DFT results

Crystal; Space group; experiment; Theory; Remark; Result
B2 rubidium bromide; -; "RbBr (Fm-3m): cohesive energy = 3.05 eV per atom; RbBr (NaCl structure, Fm-3m): density = 3.349 g/cm³ (298 K, X-ray density, X-ray diffraction)"; r2SCAN+rVV10; -; "ρ 4.05 g/cm3; energy above the lowest-energy combination of other phases -315 meV per atom; cohesive energy per atom 3.14 eV/atom"
NaFe2Al3O9; P-3; -; r2SCAN meta-GGA; -; net magnetic moment μ 0.00 μB/atom
Co2La6Sr3N9; I4/mmm; -; DFT (PBE); -; volume per atom 18.4 Å³/atom
AlCmO3; R-3c; -; r2SCAN meta-GGA; -; volume per atom 10.6 Å³/atom
RbCaH3; Pm-3m; -; r2SCAN+rVV10; -; formation energy per atom -0.52 eV/atom
GaZrTe; I4/mmm; -; r2SCAN meta-GGA; -; calculated band gap 0.00 eV
NaBiO2; P42mc; -; r2SCAN+rVV10; -; net magnetic moment μ 0.00 μB/atom
EuSb2O4Br; P4/mmm; -; r2SCAN meta-GGA; the magnetic order is undecided; "largest atomic magnetic moment 6.01 μB; μ_0M_s 0.00 T; magnitude of the spin polarization at the Fermi level 0.0 %; min(E_non-FM) − E_FM -2 meV per magnetic atom"
ordered Cs0.5Rb0.5PaSe3; Amm2; -; r2SCAN meta-GGA; -; calculated band gap 1.37 eV
CsCaBr2Cl; Cmcm; -; DFT (PBE); -; volume per atom 36.0 Å³/atom
Co2CeSi2; I4/mmm; -; DFT (PBE); -; incompressibility 140 GPa
CuCo9Fe6; P4/mmm; -; r2SCAN meta-GGA; -; volume per atom 11.3 Å³/atom
Y2LiTeBr5; P1; -; rev-vdW-DF2; -; net magnetic moment μ 0.00 μB/atom
Na2Ga2O7B2; Ama2; -; HSE06 hybrid DFT; -; "calculated smallest direct gap 5.82 eV; ρ 3.36 g/cm3; energy above the lowest-energy combination of other phases 14 meV per atom"
CrF2 (chromium difluoride); P21/c; volume = 12.96 Å³/atom (diffraction); r2SCAN+U+rVV10; -; volume per atom 12.8 Å³/atom
Ni2CoV; Cmcm; -; r2SCAN meta-GGA; -; "elastic shear modulus 106 GPa; Young's modulus 274 GPa"